Computed values

PbTe in P63/mmc
functional: PET-OMAD-S (machine-learned potential)
volume: 34.0 Å³ per atom
measured: PbTe (Fm-3m): volume = 33.61 Å³/atom (298 K, diffraction)

tetragonal Ti3CrMn4 in P4/mmm, #123
functional: GGA-PBEsol
volume: 12.2 Å³ per atom

Ti4CuGaN2 in P-6m2
functional: GGA-PBEsol
volume: 12.4 Å³ per atom

orthorhombic La3Pt3InGa2 in Amm2, #38
functional: r²SCAN
volume: 22.5 Å³ per atom

tetragonal Sr2CuO2ClI in I4mm, #107
functional: r²SCAN
volume: 20.8 Å³ per atom

Mn3Ge in P63/mmc
functional: r²SCAN
remark: doubtful
volume: 14.1 Å³ per atom

orthorhombic Ba2PbSrO4 in Cmmm, #65
functional: GGA-PBEsol
volume: 18.9 Å³ per atom

L10 CoPt
functional: PET-OMat-S (machine-learned potential)
volume: 13.4 Å³ per atom
measured: volume = 13.34 Å³/atom (diffraction)